KAuC2N2 (R-3): theory against experiment

Lattice constant a: calculated: r2SCAN meta-GGA 7.209 Å; DFT (PBE) 7.561 Å | experiment: 7.303 Å; 7.28 Å
Density: calculated: DFT (PBE) 3.306 g/cm³; r2SCAN meta-GGA 3.58 g/cm³ | experiment: 3.452 g/cm³ (298 K); 3.45 g/cm³ (298 K)
Lattice constant c: calculated: DFT (PBE) 26.3 Å; r2SCAN meta-GGA 26.64 Å | experiment: 26.357 Å; 26.36 Å
Volume: calculated: DFT (PBEsol) 21.82 Å³/atom; SevenNet-0 (machine-learned potential) 24.3 Å³/atom; DFT (PBE) 24.12 Å³/atom; r2SCAN meta-GGA 22.21 Å³/atom; MACE-MPA-0 (machine-learned potential) 23.55 Å³/atom | experiment: 22.41 Å³/atom (diffraction)